Simulation summary

## GeSi3 (P-4m2)
DFT (PBEsol) results
lattice constant a: 3.887 Å
lattice constant c: 5.496 Å
density: 3.137 g/cm³
mean distance to the nearest neighbour: 2.371 Å
mean distance from Ge to its 4 nearest neighbours: 2.398 Å

## TiBiFeRuO6 (R3)
revPBE results
net magnetic moment: 0.49 μB per atom

## MgNiO2 (R-3m), (10-10) surface, 5.2 Å film
DFT (PBE) results
surface energy: 1.57 J/m²

## Mg2CdZnO4 (P4/mmm), Cu dopant on a Mg site, 1 out of 8
DFT (PBE) results
remark: doubtful: the moment doesn't fit the electron count, so bands are partly filled on this k-mesh
net spin moment of the cell: 0.792 μB
largest spin moment on one atom: 0.460 μB

## willemite-II Si3N4 (I-43d), neutral vacant N site, 28-atom supercell
DFT-LDA results
net spin moment of the cell: 1 μB
largest spin moment on one atom: 0.254 μB

## TaMoN2 (P3m1), (11-20) surface plane, 7.7 Å slab
DFT (PBEsol) results
density of states within about 0.2 eV of the Fermi level: 0.459 states/eV per atom

## SnBiSbTe4 (R3m), two-dimensional (2D) nanosheet, 2 ML
rev-vdW-DF2 results
remark: doubtful
ionization potential: 5.09 eV

## InGaSb2 (P3m1), neutral native Ga interstitial, 36-atom supercell
DFT (PBEsol) results
largest shift of a host atom: 2.793 Å

## SnSSe (C2/m), two-dimensional (2D) nanosheet, 2 ML
PBE+D3(BJ) results
cleavage energy: 0.34 J/m²

## Pt3GeSi (Cmcm)
DFT (PBEsol) results
density of states within about 0.4 eV of the Fermi level: 0.322 states/eV per atom

## CoPtNi (I4mm), neutral Pt antisite on the Ni site, 27-atom supercell
WC results
density of states within about 0.4 eV of the Fermi level: 1.127 states/eV per atom
spin polarisation near the Fermi level: -56.83 %
net spin moment of the cell: 25.3 μB
largest spin moment on one atom: 1.833 μB

## Si2CGe (Cm)
DFT (PBEsol) results
density of states within about 0.2 eV of the Fermi level: 0.131 states/eV per atom

## Ga6AlP2As5 (R3m)
PET-OMAD-S (machine-learned potential) results
formation energy: -0.35 eV per atom

## NbSiC2 (P63mc), (10-10) surface plane, 8.3 Å slab
DFT (PBEsol) results
density of states within about 0.2 eV of the Fermi level: 0.332 states/eV per atom

## LaYNb2O8 (P2)
DFT (PBEsol) results
mean distance from Nb to its 6 nearest neighbours: 2.026 Å

## Pd, neutral interstitial C, 27-atom simulation cell, with respect to the elemental phases
DFT-LDA results
formation energy: 0.57 eV

## AgCuS (Cmcm), Ni dopant on a Cu site, 1 out of 8
DFT-LDA results
remark: doubtful
net spin moment of the cell: 0.000 μB
largest spin moment on one atom: 0.000 μB

## beta-GaS, two-dimensional (2D) nanosheet, 2 ML
PBE+D4 results
ionization potential: 5.99 eV
measured: GaS (P63/mmc): ionisation energy = 6.5 eV (ultraviolet photoemission in ultrahigh vacuum)

## Mg3NiC4 (Immm), (010) surface plane, 8.6 Å slab
SevenNet-0 (machine-learned potential) results
surface energy: 0.90 J/m²

## AuSb2 (Pa-3), As substituting for Sb, 1 in 16
SevenNet-l3i5 (machine-learned potential) results
substitution energy: 0.27 eV

## Ga4TeSeS2 (Cm), two-dimensional (2D) nanosheet, layer number N = 1
MS2 results
calculated band gap: 1.74 eV

## WMoSe4 (P-6m2), neutral Se antisite on the Mo site, 24-atom simulation cell, with respect to the elemental phases
PET-OMat-S+D3(BJ) (machine-learned potential) results
formation energy: 4.55 eV

## beta-Li2SO4 (P21/c), (001) surface, 7.9 Å film
SCAN results
electron affinity: 0.83 eV

## cubic Ag2O (Pn-3m), (111) surface plane, 5.6 Å slab
DFT (PBE) results
mean distance to the nearest neighbour: 2.081 Å
distance between the film's outermost nuclei: 4.288 Å
shortest distance between two atoms: 2.049 Å